Calculated properties

Compound, Space group, measured, Theory, Remark, Magnetic moment per atom [μB/atom]
orthorhombic LuFeO3, -, "saturation moment per atom = 0.0108 μB (orthoferrite, in a saturating field, weak ferromagnetic moment of canted antiferromagnet)", r2SCAN+rVV10, in its own antiferromagnetic order, 0.0
La3 Ni1, No. 62, -, rev-vdW-DF2, -, 0.0
Fe1 K1 O2, No. 61, -, AM05, in its own antiferromagnetic order, 0.0
Ge3 Ti5, No. 193, -, r2SCAN+D4, -, 0.0
K3GdF6, P21/c, -, r2SCAN+D4, -, 0.7
Mo3 Ni2 O8, No. 186, -, HSE06+D3, D3 may have made this false; in its own antiferromagnetic order, 0.0
MnPd, Pm-3m, -, r2SCANh, in its own antiferromagnetic order, 0.0
B2 U1, No. 191, -, MS2, -, 0.0
half-Heusler TiCoSn, -, saturation moment per atom = 0.119 μB (C1_b half-Heusler), HSEsol, -, 0.1
Cd1 Cu1 O6 Se2, No. 14, -, BEEF-vdW, in its own antiferromagnetic order, 0.0
pyrite-type MnS2, -, -, OFR2, in its own antiferromagnetic order, 0.0
Ce1 Si1, No. 62, "saturation moment per atom = 0.875 μB (orthorhombic FeB-type, single crystal)", DFT-PBE, -, 0.4
MgCr2O4, Fd-3m, -, revPBE, in its own antiferromagnetic order, 0.0
Mn2 O3, No. 61, -, rev-vdW-DF2, in its own antiferromagnetic order, 0.0
LuMnO3, P63cm, -, optB88-vdW, -, 0.3
orthorhombic Cr7C3, -, -, vdW-DF-cx, -, 0.0
Ce1 Ru2 Si2, No. 139, -, rev-vdW-DF2, -, 0.0
alpha-Ti3SiC2, -, -, r2SCAN+D3, -, 0.0
nichromite (NiCr2O4), -, saturation moment per atom = 0.043 μB (spinel), AM05, -, 0.1
Mn1 O3 Y1, No. 185, "Mn1 O3 Y1 (hexagonal, P63cm): saturation moment per atom = 0.04 μB (in a saturating field, average per Mn over oxygen-deficient strained film on Al2O3 with coexisting ferromagnetic and antiferromagnetic regions, SQUID magnetometry)", DFT-PBEsol, -, 0.3
B2 CoAl, No. 221, -, r2SCAN+rVV10, in its own antiferromagnetic order, 0.0
Pt2B, P63/mmc, -, DFT-PBE, -, 0.0
Al2 Fe3 O12 Si3, No. 230, -, BLYP, -, 0.2
Ni1 O6 Ta2, No. 136, -, DFT (LDA), in its own antiferromagnetic order, 0.0